Simulation summary

According to PBE+D3, delafossite LaCuO2 has a V/N of 18.3 Å³/atom. As measured, it has a volume of 18.10 Å³/atom (diffraction).
At the DFT-PBEsol level, technetium mononitride (Pm-3m, cubic) shows a V/N of 10.6 Å³/atom.
At the revPBE level, N2 Sc1 Y1 (P3m1, trigonal) shows a V/N of 15.9 Å³/atom.
At the PET-OMat-S (machine-learned potential) level, niobium(IV) oxide (I4_1/amd, tetragonal) (+1.5% biaxial strain in the (001) plane) shows a V/N of 12.7 Å³/atom. Experiment gives unstrained NbO2 (I41/a) a volume of 11.69 Å³/atom (diffraction).
According to DFT-PBEsol, BaWSb2 (I4/mmm) has a V/N of 27.6 Å³/atom.
At the PBE+D3(BJ) level, tungsten(IV) sulfide (P6_3/mmc, hexagonal) (+1% biaxial strain in the (0001) plane) shows a V/N of 17.7 Å³/atom. In the lab, unstrained WS2 (P63/mmc) shows a volume of 17.68 Å³/atom (diffraction).
According to PET-MAD-S 1.6 (machine-learned potential), Li2 Nb1 O6 Ta1 (R3, rhombohedral) has a V/N of 10.5 Å³/atom.
At the PBE+D3(BJ) level, Ga1 In1 P1 Sb1 (P3m1, trigonal) (+2.4% biaxial strain in the (0001) plane) shows a V/N of 28.1 Å³/atom.
According to DFT-PBEsol, B20 cobalt monosilicide (+0.5% biaxial strain in the (001) plane) has a V/N of 10.7 Å³/atom.
According to PET-OMAD-S (machine-learned potential), Ag1 As3 Cu4 S4 (Pm, monoclinic) (at 8 GPa) has a V/N of 16.6 Å³/atom.
According to DFT-PBEsol, In5Al3N8 (P3m1) has a V/N of 13.6 Å³/atom.
According to DFT-PBE, zinc blende aluminium nitride (+1% biaxial strain in the (111) plane) has a V/N of 10.9 Å³/atom. Experimentally, unstrained AlN (P63mc) has a volume of 10.43 Å³/atom (diffraction).
According to DFT (LDA), tantalum dioxide fluoride (P4_2/mmc, tetragonal) (-0.8% biaxial strain in the (100) plane) has a V/N of 14.3 Å³/atom.
At the DFT-PBEsol level, Ag3 Au2 Zr3 (Pmm2, orthorhombic) shows a V/N of 18.5 Å³/atom.
At the DFT-PBEsol level, Mg1 O4 Y2 (I4/mmm, tetragonal) shows a V/N of 11.8 Å³/atom.
At the rev-vdW-DF2 level, CuS (P63mc) shows a V/N of 17.4 Å³/atom. In the lab, CuS (P63/mmc) shows a volume of 17.01 Å³/atom (diffraction).
According to PET-OMAD-S (machine-learned potential), C1 N1 Ti2 V2 (C2/m, monoclinic) (-0.5% biaxial strain in the (001) plane) has a V/N of 11.3 Å³/atom.
According to DFT-PBE, Cu5 Ni2 (C2/m, monoclinic) has a V/N of 11.7 Å³/atom.
At the rev-vdW-DF2 level, S6 Sn2 V1 (P-3m1, trigonal) (+1.5% uniaxial strain along [0001]) shows a V/N of 21.4 Å³/atom.
According to PET-OMAD-S (machine-learned potential), LaRu3Si2 (P6/mmm) (-1.2% biaxial strain in the (0001) plane) has a V/N of 16.1 Å³/atom. As measured, unstrained LaRu3Si2 (P63/m) has a volume of 16.55 Å³/atom (diffraction).
According to WC, L12 FePd3 has a V/N of 14.1 Å³/atom.
At the DFT-PBEsol level, CGeSi4 (Imm2) shows a V/N of 16.7 Å³/atom.
According to DFT-PBEsol, La2 O6 Sc1 Y1 (P3m1, trigonal) has a V/N of 14.1 Å³/atom.
According to RPBE, L12 NbRu3 (Pm-3m, cubic) has a V/N of 15.0 Å³/atom.